1. GaAsTe2 in R-3m: r²SCAN+rVV10 V/N 25.6 Å^3/atom
2. KSbClF3 in Pbca: r2SCAN V/N 19.8 Å^3/atom
3. MnCo in Pm3̄m: r²SCAN+rVV10 V/N 11.3 Å^3/atom
4. cubic LaAlO₃: HSE06 V/N 10.8 Å^3/atom [expt.: volume = 11.08 Å³/atom (diffraction)]